{"formula": "CoPdGe4", "sg": "R-3m", "case": "-3% biaxial strain parallel to (0001)", "xc": "GGA-PBEsol", "density of states within about 0.2 eV of the Fermi level [states/eV per atom]": 0.345, "mean in-plane stress, positive in tension [GPa]": -2.559}
{"formula": "TiPd2Cu", "sg": "I4/mmm", "xc": "r2SCAN meta-GGA", "density [g/cm³]": 9.570, "mean distance to the nearest neighbour [Å]": 2.689, "lattice constant a [Å]": 3.895, "lattice constant c [Å]": 7.418, "mean distance from the Ti site to its 12 nearest neighbours [Å]": 2.711}
{"formula": "MnRuBi4", "sg": "P2/m", "xc": "vdW-DF-cx", "remark": "not the ground state", "magnetic moment [μB/atom]": 0.37}
{"formula": "sphalerite-type CdTe", "case": "under uniaxial strain of +3% in the [110] direction", "xc": "r2SCAN meta-GGA", "volume [Å³/atom]": 35.6, "experimental value": "unstrained CdTe (F-43m): volume = 34.01 Å³/atom (diffraction)"}
{"formula": "TiTaAlC", "sg": "P63mc", "xc": "GGA-PBEsol", "formation energy [eV/atom]": -0.72}
{"formula": "YTi2", "sg": "R-3m", "xc": "HISS+SOC", "volume [Å³/atom]": 21.6}
{"formula": "Y3PdCd2", "sg": "P4/mmm", "xc": "GGA-PBEsol", "volume [Å³/atom]": 23.5}
{"formula": "ZnNi2Ga", "sg": "P4/mmm", "xc": "r2SCAN meta-GGA", "density of states within about 0.2 eV of the Fermi level [states/eV per atom]": 0.516, "mean Fermi velocity [10⁵ m/s]": 4.915}
{"formula": "CsRbI2", "sg": "P4/mmm", "xc": "GGA-PBEsol", "bulk modulus [GPa]": 13}
{"formula": "CsCaBN2", "sg": "I-4m2", "xc": "sX-LDA", "calculated band gap [eV]": 0.90}
{"formula": "LaAl2Si2", "sg": "P-3m1", "case": "+3% biaxial strain in the (0001) plane", "xc": "HISS", "lowest optical phonon at the zone centre (negative if imaginary) [cm⁻¹]": 135.9}
{"formula": "alpha-GaN", "xc": "LDA (VWN)", "calculated band gap [eV]": 1.91, "experimental value": "band gap = 3.4 eV (hexagonal)"}